How well do first-principles methods describe PrAlH6 (R-3m)?

Lattice constant a. In the lab it is 6.411 Å (powder, diffraction refinement). Calculations give 6.278 Å with GGA-PBEsol.

Lattice constant c. Measurements give 6.212 Å (powder, diffraction refinement). Calculations give 6.089 Å with GGA-PBEsol.